WO3 in Pm-3m (-4.5% uniaxial strain along [001]) was studied in SevenNet-l3i5 (machine-learned potential), where its atomic volume equals 13.8 A^3/atom. In experiments on unstrained WO3 (P21/c), the volume is 13.24 Å³/atom (diffraction).
rhombohedral ordered AlAs0.5Sb0.5 in No. 160 (at 2 GPa) was studied in PET-OMat-S (machine-learned potential), where its C44 equals 28.37 GPa.
CdZnTe2 in R3m (-2.4% biaxial strain in the (0001) plane) was studied in revTPSS, where its directionally averaged hole effective mass (harmonic mean) equals 0.196 m0.
PtCoNi2Si8 in Cm was studied in AM05, where its DOS within ~0.4 eV of EF equals 0.196 states/eV per atom.